We ran r²SCAN on hcp gadolinium(101̄1) [P6₃/mmc] (terminated by Gd over Gd) and found that its work function Φ is 3.32 eV. In the lab, Gd (P63/mmc) shows a work function of 3.1 eV. We ran r2SCAN+rVV10 on orthorhombic tungsten ditelluride(001) (terminated by Te over Te and W) and found that its work function Φ is 4.66 eV. In experiments on it, the work function is 4.9 eV ((001) face, laser ARPES).